Computed values

Calculations on RbNa3Br4 [R-3m] (temperature: 250) with Boltzmann equation in PET-MAD, on a structure that the potential relaxed and DFT didn't yield a directionally averaged lattice contribution to the thermal conductivity at 250 K (MLFF + BTE) of 1.31 W/mK, a BTE-calculated κ_latt in the direction of easiest heat flow at 250 K (ML interatomic potential) of 1.43 W/mK, a Boltzmann-transport lattice thermal conductivity κ_l along the poorest-conducting direction at 250 K from a machine-learned force field of 1.26 W/mK, a ratio of maximum to minimum directional lattice thermal conductivity at 250 K from the Boltzmann transport equation with a machine learning interatomic potential of 1.14, a direction-averaged LTC in the isotopically pure limit at 250 K (MLP-based phonon BTE) of 1.32 W/mK and a phonon ⟨Γ/ω⟩ at 250 K (MLIP, BTE) of 5.3 %.

Calculations on I1 O3 Rb1 [R3m, rhombohedral] with HSE06 hybrid DFT yield a theoretical VBM–CBM gap of 4.26 eV. In experiments on it, the band gap is 4.0 eV (powder).

Calculations on Rh2 Te3 [R-3, rhombohedral] with r2SCAN meta-GGA yield a volumetric mass density of 8.37 g cm⁻³, an energy relative to competing phases of 11 meV atom⁻¹, an atomisation energy per atom of 3.97 eV/atom and a density of states at the Fermi level of 0.43 per eV per atom.

Calculations on Lu1 Mg1 Pd1 Pt1 [F-43m, cubic] with r2SCAN meta-GGA yield a mean absorption cross section per unit volume of a small sphere in water at wavelengths from 700 to 1350 nm of 3.0 μm² per μm³ and a mean absorption cross section per unit volume of a small sphere in water at wavelengths from 400 to 700 nm of 39.1 μm² per μm³.

With r2SCAN+rVV10, we obtain for B4 Co4 Nd1 [P4_2/n, tetragonal] (remark: 4f levels left out) a theoretical VBM–CBM gap of 0.00 eV.

With HSE06 hybrid DFT, we obtain for Ca2 Cs2 F7 K1 [I4/mmm, tetragonal] a net magnetic moment μ of 0.00 μB per atom.

With DFT (PBEsol), we obtain for the Na1 Pd3 Si2(011) surface [Imma, orthorhombic] a surface energy σ of 1.23 J m⁻².

Calculations on Ag1 Ga1 Te4 Zn2 [Pmn2_1, orthorhombic] with r2SCAN+rVV10, averaged at 300 K yield an average effective mass of holes of 0.67 m0.

Calculations on C1 Lu1 Rh3 [Pm-3m, cubic] with r2SCAN meta-GGA yield a width of the photon-energy range with indefinite permittivity of 0.00 eV, a chroma of 7, a lightness L* of 79, a colour coordinate a* of -7, a CIELAB yellow-blue coordinate b* of 2 and a lowest plasma energy ħω_p over all polarisations of 1.59 eV.

Calculations on KI3Cl2 [P21/m] with r2SCAN+rVV10 yield a ΔE_f of -0.85 eV/atom.

With r2SCAN meta-GGA, we obtain for Mo1 Tc2 Ti1 [Fm-3m, cubic] a flat-surface absorptance averaged over the solar spectrum of 36 %, a plasmonic figure of merit −ε′/ε″ at 633 nm of 0.00, a spectral reflectance at 633 nm of 63 %, a light transmittance τ_v of a layer of thickness 10 nm under daylight illumination of 12 %, a reflectivity difference ΔR between polarisations at λ = 633 nm of 0 points and an avg. imaginary dielectric constant from band-to-band transitions (800–2500 nm) of 49.6.

With r2SCAN meta-GGA, we obtain for Ca3 F16 Li8 Mg1 [P4mm, tetragonal] a net magnetic moment μ of 0.00 μB per atom.

With r2SCAN meta-GGA, we obtain for Heusler Ru2TiSn a ΔE_f of -0.65 eV/atom.

Calculations on InGaS2 [R3m] with HSE06 hybrid DFT yield a theoretical min. direct gap of 1.86 eV.

With r2SCAN meta-GGA, we obtain for Ba1 Ge3 Pt1 [I4mm, tetragonal] a volumetric mass density of 8.44 g cm⁻³, an energy relative to competing phases of -60 meV atom⁻¹, an atomisation energy per atom of 4.55 eV/atom and a density of states at the Fermi level of 0.31 per eV per atom.

With r2SCAN+rVV10, we obtain for Cl12 Cs3 Ge3 In1 [R3m, rhombohedral] a net magnetic moment μ of 0.00 μB per atom.

Calculations on Li3 S4 V1 [P-43m, cubic] with the Bethe-Salpeter equation (on r2SCAN's bands) yield a first bright exciton's total oscillator strength of 0.36 per nm³, an exciton singlet–triplet splitting of 254.8 meV, a Bethe-Salpeter binding energy E_b of the first singlet exciton of 1.966 eV and a splitting between the lowest singlet and the lowest bright exciton of 284 meV.

Calculations on MgHgO2 [P63/mmc] (temperature: 300, bands: hse06, carriers: holes, doping: 19) with perturbation theory (r2SCAN) yield an ε_∞ used in AMSET of 4.8.

With r2SCAN+rVV10, we obtain for Au3 K3 P2 [R-3m, rhombohedral] a volumetric mass density of 6.16 g cm⁻³ and an atomisation energy per atom of 3.20 eV/atom.

Calculations on ThNiPb [F-43m] with r2SCAN meta-GGA yield a volume of 24.2 Å³/atom.

With r2SCAN+rVV10, we obtain for Er3CuSiS7 [P63] a volume of 19.3 Å³/atom.

With r2SCAN meta-GGA, we obtain for In1 Ir1 Ru1 Sn3 [R3m, rhombohedral] a ΔE_f of -0.16 eV/atom.

With r2SCAN meta-GGA, we obtain for NaLuSeS [R3m] a theoretical min. direct gap of 3.38 eV.

With r2SCAN meta-GGA, we obtain for P3 Pd4 Sr2 [I-4m2, tetragonal] a net magnetic moment μ of 0.00 μB per atom.

Calculations on Dy2 O2 Te1 [C2/c, monoclinic] with HSE06 hybrid DFT yield a ΔE_f of -3.15 eV/atom.

With r2SCAN meta-GGA, we obtain for Na3As-type Na3Sb a static relative permittivity of 12.6.

Calculations on Cs1 F1 I1 [I4/mmm, tetragonal] with DD-r2SCANH with spin-orbit coupling yield a theoretical VBM–CBM gap of 4.00 eV.

With r2SCAN+D4, averaged at 300 K, we obtain for Au1 I1 [I4_1/amd, tetragonal] an average effective mass of holes of 0.83 m0.

Calculations on C2 In2 Pb3 Zr3 [R-3m, rhombohedral] with r2SCAN, for the best-conducting or the mean polarisation yield an energy of the first plasmon for the polarisation of highest conductivity or averaged over polarisations of 13.62 eV.

With r2SCAN meta-GGA, we obtain for Be1 O7 W2 [Pnn2, orthorhombic] a volumetric mass density of 6.30 g cm⁻³ and an atomisation energy per atom of 6.31 eV/atom.

With HSE06 hybrid DFT, we obtain for anti-Ruddlesden–Popper Ca4As2O a theoretical VBM–CBM gap of 1.94 eV.

With r2SCAN+rVV10, we obtain for Mg2 Ru1 Y2 [I4/mmm, tetragonal] a net magnetic moment μ of 0.00 μB per atom.